Computed values

1. ordered Al1.5In0.5SiS in C2: DFT-PBEsol atomic volume 22.7 A^3/atom
2. Sr2AgP in R-3m: TM (remark: doubtful) directionally averaged hole effective mass (harmonic mean) 1.945 m₀
3. Fe2NiSn in F-43m: DFT-r2SCAN frequency of the lowest Γ-point optical mode (negative values denote imaginary frequencies) 189.1 cm-1
4. Ta2ZrC3 in Immm: DFT-PBEsol atomic volume 11.4 A^3/atom
5. magnesium metasilicate post-perovskite in Cmcm, -1% [010] uniaxial strain: DFT-PBEsol (remark: without LO-TO splitting) maximum zone-center phonon frequency (no LO-TO splitting) 806 cm-1; vs lab value: unstrained MgSiO3 (R-3): highest zone-centre phonon = 802 cm⁻¹ (powder, 293 K, Raman spectroscopy)
6. scheelite hafnium germanate, biaxial ε∥ = +2.4%, (001) plane: DD-RSH-CAM+SOC computed direct gap Eg,dir 7.242 eV
7. SnSi4Ge2C in Pm: DFT-r2SCAN mass density 4.135 g/cm3, mean distance to the closest neighbouring atom 2.183 Å, unit-cell parameter a 6.211 Å, unit-cell edge length b 3.781 Å, unit-cell edge length c 6.641 Å, lattice parameter β (conventional cell) 90.13 deg
8. Ba3LaO4 in C2/m: HISS computed electronic band gap 0.00 eV
9. Na2Ni3 in C2/m: HISS mean density of states in a window of roughly ±0.4 eV centred on EF 0.254 states/eV per atom, spin polarization near the Fermi level -7.14 %, maximum site-projected spin moment 0.945 μ_B
10. LiCu2BiS4 in I-42m: DFT-HSE06 frequency of the lowest Γ-point optical mode (negative values denote imaginary frequencies) 69.06 cm-1
11. Nb2Ru in I4/mcm: MACE-MPA-0 (machine-learned potential) Voigt–Reuss–Hill shear modulus 53.37 GPa, E_Hill 147.6 GPa, c11 285.8 GPa, c12 188.4 GPa, c13 162.3 GPa, c33 290.9 GPa
12. ScIn2AlN4 in Cmmm, -2% uniaxial strain along [001]: PET-MAD-S 1.6 (machine-learned potential) E_strained − E_unstrained 4.844 meV/atom, uniaxial tensile stress (negative in compression) -7.091 GPa
13. Zr2TiRh9 in P-3m1: DFT-PBEsol c33 469.3 GPa, c44 114.2 GPa, Poisson's ratio (Voigt–Reuss–Hill average) 0.275, polycrystalline longitudinal sound velocity 6.150 km s⁻¹, polycrystalline transverse sound velocity 3.428 km s⁻¹, Debye characteristic temperature from elastic data 465.9 K
14. AgInP2Se5S in P1: r2SCAN+D3(BJ) computed electronic band gap 1.06 eV
15. calcium tellurate (CaTeO4) in P2/c: DFT-HSE06 computed electronic band gap 3.99 eV
16. BaRhCu2 in R-3m: HSE03+SOC mean density of states in a window of roughly ±0.2 eV centred on EF 0.395 states/eV per atom, average Fermi velocity 5.877 10⁵ m/s
17. TiNbSi in P4/nmm: HISS (remark: without LO-TO splitting) maximum zone-center phonon frequency (no LO-TO splitting) 408 cm-1
18. Ta2WNi in P4/mmm: RPA@r2SCAN E_f -0.06 eV/atom
19. Ti2Ga3B in Imm2: DFT-PBEsol E_f -0.23 eV/atom
20. In3N2 in R-3m: HSE06+D3(BJ) E_f 0.21 eV/atom
21. Ge2BiSbTe5 in Cm: PET-OMat-S (machine-learned potential) E_f -0.10 eV/atom
22. MgCd2Te3 in Cmc21, -1.5% [001] uniaxial strain: DFT-PBEsol (remark: without LO-TO splitting) maximum zone-center phonon frequency (no LO-TO splitting) 248 cm-1
23. Rb3RhH6 in Fm-3m, -1.6% [110] uniaxial strain: DFT-r2SCAN frequency of the lowest Γ-point optical mode (negative values denote imaginary frequencies) 76.90 cm-1, average high-frequency dielectric constant 3.224, static refractive index n(0) averaged over directions 1.795
24. ordered Sn0.5Ge0.25Si0.25O2 in C2/m: DFT-PBEsol computed electronic band gap 1.41 eV
25. chalcopyrite AgGaSe2 in I-42d: PET-OMAD-S+D3(BJ) (machine-learned potential) frequency of the lowest Γ-point optical mode (negative values denote imaginary frequencies) 12.15 cm-1
26. BaAg2SiS2Te2 in C2: DFT-HSE06 E_f -0.83 eV/atom
27. HfScIn in P4/nmm: DFT-HSE06 computed electronic band gap 0.00 eV
28. CdGe3I8 in R-3m: rVV10 bulk elastic modulus 19 GPa
29. HfAg5 in P4/mmm: DFT-PBEsol bulk elastic modulus 118 GPa
30. ScInSnAl in Pmmm: WC computed electronic band gap 0.00 eV
31. sulphur (S) in P3221, +2.4% [1-100]/[11-20] shear strain: PET-OMat-S+D3(BJ) (machine-learned potential) (remark: without LO-TO splitting) maximum zone-center phonon frequency (no LO-TO splitting) 493 cm-1; vs lab value: unstrained S (Fddd): highest zone-centre phonon = 476.8 cm⁻¹ (vibrational spectroscopy below 20 K)
32. PbCd3SeTe3 in Pmm2: DFT-HSE06 atomic volume 36.5 A^3/atom